Calculated properties

When Mg11BeSnSi11As24 (P1) is calculated with r²SCANh, the calculated energy gap is 1.96 eV.

When tetragonal gamma-lithium aluminum oxide is calculated with HSE06 hybrid DFT, the V/N is 10.4 Å³/atom. As measured, it has a volume of 10.52 Å³/atom (diffraction).

When the (010) surface of PbPoO3 (P21/c) is calculated with r2SCAN meta-GGA, the surface energy per unit area is 0.25 J m⁻².

When ScCo16Si15 (R3) is calculated with r2SCAN meta-GGA, the maximum on-site magnetic moment is 0.72 μB, the μ_0M_s is 0.03 T, the magnitude of the spin polarisation P at the Fermi energy is 21 % and the magnetic energy difference ΔE = E_other − EFM (lowest-energy other order) is 19 meV per magnetic atom.

We ran r²SCAN+rVV10 on orthorhombic AgHgITe (P2_12_12_1, #19) and found that its mass per unit volume is 7.01 g/cm3, its energy relative to the most stable decomposition products is 20 meV per atom and its crystal binding energy relative to isolated atoms is 2.18 eV per atom.

When a neutral V vacancy in Gd4V3O4Se5 (R-3m) is calculated with r2SCAN meta-GGA, the total magnetic moment difference (cell with one vacancy minus perfect cell) is 2.07 μB.

We ran r2SCAN meta-GGA on Fe3Ir2 (C2/m) and found that its mass per unit volume is 14.09 g/cm3, its energy relative to the most stable decomposition products is 99 meV per atom, its crystal binding energy relative to isolated atoms is 5.74 eV per atom and its D(EF) is 0.61 per eV per atom.

When monoclinic Ag2Al2S3Te (C2, #5) is calculated with HSEsol, the net spin moment is 0.00 μB per atom.

When hexagonal DyInPt (P-62m, #189) is calculated with r2SCAN meta-GGA, the V/N is 21.5 Å³/atom. Experimentally, it has a volume of 21.29 Å³/atom (diffraction).

We ran r2SCAN meta-GGA on triclinic S16V11 (P-1, #2) and found that its shear modulus of elasticity is 57 GPa and its Young's modulus E is 137 GPa.

When rhombohedral B4O6Tl (R-3, #148) is calculated with r2SCAN meta-GGA, the formation energy from the elements is -2.24 eV per atom.

We ran r2SCAN meta-GGA on monoclinic GaIr (C2/m, #12) and found that its K0 is 238 GPa.

We ran r²SCAN+rVV10 on Ca5MgCd4O10 (C2/m) and found that its K0 is 136 GPa.

We ran an estimate of Ce³⁺'s light (r²SCAN+U ΔSCF and a learned potential's force constants) on monoclinic Ca3CuLi8N12P3Sr3 (P2_1, #4) and found that its predicted Stokes shift ΔS of the Ce³⁺ activator is 0.38 eV and its estimated bandwidth of each component of the Ce³⁺ emission doublet at 300 K is 257 meV.

When monoclinic Cu3GaNi (Cm, #8) is calculated with r2SCAN meta-GGA, the K0 is 166 GPa.

We ran r²SCAN+rVV10 on monoclinic ordered PdTe1.5S0.5 (P2_1, #4) and found that its K0 is 41 GPa.